First-principles data

MoZrK2O6 (P4/mmm), at 6 gigapascals | PET-OMAD-S (machine-learned potential) | volume per atom 12.7 A^3/atom
Ga2PAs (Cm), -3% (100) biaxial strain | GFN1-xTB (tight binding) | volume per atom 22.3 A^3/atom
Sn2Cu3Ni3 (Amm2), +2.4% (100) biaxial strain | MACE-MPA-0 (machine-learned potential) | volume per atom 14.0 A^3/atom
AlBNP (P-6m2) | PBE+D3 | volume per atom 14.9 A^3/atom
half-Heusler BiPdY | DFT (PBEsol) | volume per atom 24.3 A^3/atom
CsCl-type CsI (Pm-3m), at 1.5 gigapascals | PBEsol+D3(BJ) | volume per atom 39.5 A^3/atom; vs experiment: CsI (Pm-3m) at ambient pressure: volume = 47.62 Å³/atom (diffraction)
TiSnPb2O6 (P4/mmm) | DFT (PBEsol) | volume per atom 12.8 A^3/atom
W2Mo2S3Se5 (P3m1), +1.5% biaxial strain in the (0001) plane | PET-OMat-S+D3(BJ) (machine-learned potential) | volume per atom 19.4 A^3/atom
cubic BiAlO3, at 5 gigapascals | r2SCAN+SOC | volume per atom 10.4 A^3/atom
AlScO3 (R3c), +0.8% (0001) biaxial strain | DFT (PBEsol) | volume per atom 9.9 A^3/atom; vs experiment: unstrained AlScO3 (Pnma): volume = 9.30 Å³/atom (293 K, diffraction)
BiNaSe2 (R-3m) | DFT (PBEsol) | volume per atom 26.4 A^3/atom
Fe4GeSi3 (R3), -1% (0001) biaxial strain | MACE-MPA-0 (machine-learned potential) | volume per atom 11.1 A^3/atom
Sn4PbTe5 (I4/mmm) | PET-MAD-S 1.6 (machine-learned potential) | volume per atom 33.1 A^3/atom
Ag6NAs (P-6m2) | DFT (PBEsol) | volume per atom 16.5 A^3/atom
Zr2RuN3 (P-3m1) | SevenNet-l3i5 (machine-learned potential) | volume per atom 11.9 A^3/atom
PtVSe4 (C2/m), -1.2% (100) biaxial strain | PBE+D3(BJ) | volume per atom 19.8 A^3/atom
Co4NiSn10 (I4/mmm) | DFT (PBE) | volume per atom 20.7 A^3/atom
B20 CoSi (P213) | DFT (PBE) | volume per atom 10.9 A^3/atom
In6PAs5 (P3m1), +1.2% (0001) biaxial strain | PET-OMAD-S (machine-learned potential) | volume per atom 28.2 A^3/atom
cubic TiSrO3 (Pm-3m) | MS2 | volume per atom 12.0 A^3/atom; vs experiment: volume = 11.91 Å³/atom (diffraction)
YB6 (Pm-3m), +2.25% (111) biaxial strain | DFT (PBEsol) | volume per atom 9.8 A^3/atom
Ga3Al5As8 (P3m1), P3m1 order with 38% unlike pairs | DFT (PBE) | volume per atom 23.6 A^3/atom
AlGa5P6 (Cm), +3% (001) biaxial strain | GFN1-xTB (tight binding) | volume per atom 23.1 A^3/atom
SnGeSi4O12 (C2), at 4 gigapascals | rigid-ion Morse (force field) | volume per atom 12.6 A^3/atom